Simulation summary

At the hybrid DFT (HSE06) level, BaZrPd2Sb2 [P-3m1] (-1.5% biaxial strain in the (0001) plane) shows a calculated bandgap of 0.00 eV.
At the GLLB-SC level, vacancy-ordered double perovskite caesium hexachloroplatinate [Fm-3m] (+1.6% [110] uniaxial strain, lateral dimensions fixed) shows a calculated bandgap of 3.61 eV. Experiment gives unstrained Cs2PtCl6 (Fm-3m) an optical gap of 2.16 eV (powder).
According to hybrid DFT (HSE06), BaSr2RhO5 [Immm] has a calculated bandgap of 0.00 eV.
According to hybrid DFT (HSE06), GaVO4 [Cmcm] (-1.5% uniaxial strain along [100]) has a calculated bandgap of 4.90 eV.
According to hybrid DFT (HSE06), Fe3SnCd2 [P4/mmm] has a calculated bandgap of 0.00 eV.
According to DFT (r2SCAN), SrCaPd2Sn4Si2 [C2] has a calculated bandgap of 0.00 eV.
According to v2-sregTM, NaRuFeP2 [F222] (ordered F222 structure) has a calculated bandgap of 0.00 eV.
According to DFT (r2SCAN), Cs2LiVI6 [P-3m1] has a calculated bandgap of 0.00 eV.
At the DFT (PBEsol) level, Y5O7 [C2/m] (+4.5% [010] uniaxial strain, lateral dimensions fixed) shows a calculated bandgap of 0.00 eV.
At the TM level, In6NSb2PAs2 [Cm] shows a calculated bandgap of 0.00 eV.
At the optB88-vdW+U level, Mg4CeNdSi4 [I4/mmm] shows a calculated bandgap of 0.00 eV.
According to hybrid DFT (HSE06), Dy2CuGa [P4/mmm] (-0.75% uniaxial strain along [001]) (remark: not the ground state) has a calculated bandgap of 0.00 eV.
At the HSE06+D3 level, elemental nitrogen [Immm] (at p = 1.5 GPa) shows a calculated bandgap of 9.13 eV. In the lab, N2 (Pa-3) shows an optical gap of 8.5 eV (film, 6 K, VUV absorption).
At the DD-PBE0 level, NaH3NBr [P21] shows a calculated bandgap of 7.44 eV.
According to hybrid DFT (HSE06), Y3Pd2In3 [P-62m] (-0.8% biaxial strain in the (0001) plane) has a calculated bandgap of 0.00 eV.
According to DFT (r2SCAN), In3AsS3 [Cm] has a calculated bandgap of 0.71 eV.